DFT results

Measurements on Be2SiO4 (R-3) find a band gap of 8.5 eV (single crystal, 300 K, estimate from VUV reflection and luminescence excitation spectra). We ran HSE06 on Be2SiO4 [R-3] and found that its computed least direct gap is 7.94 eV. When BaO$_{48}$Pb$_{14}$SnTi$_{16}$ [#99] is calculated with r²SCAN, at 0 K, by one route, the spontaneous polarisation is 115.6 μC/cm².